Crystal & Symmetry & System & measured & Functional & Result \\
\hline
GaAlN2 & R3m & +3% biaxial strain in the (0001) plane & - & DFT-PBE & lowest ω$_{opt}$(Γ) (< 0 if imaginary) 181.1 1/cm \\
Si3P4 & P63 & - & - & PET-OMat-S (machine-learned potential) & bulk elastic modulus 74 GPa \\
ScAuGe & F-43m & - & ScAuGe (P63mc): volume 18.34 Å³/atom (diffraction) & PET-MAD-S 1.6 (machine-learned potential) & volume per atom 20.3 Å³ per atom \\
PbGe$_2$C & R3m & under biaxial strain of +0.8% in the (11-20) plane & - & DFT (LDA) & electronic density of states near the Fermi level (within about 0.2 eV) 0.063 states/eV per atom; ΔE vs. the undeformed cell 1.516 meV per atom; avg. in-plane stress (+ = tension) 1.504 GPa \\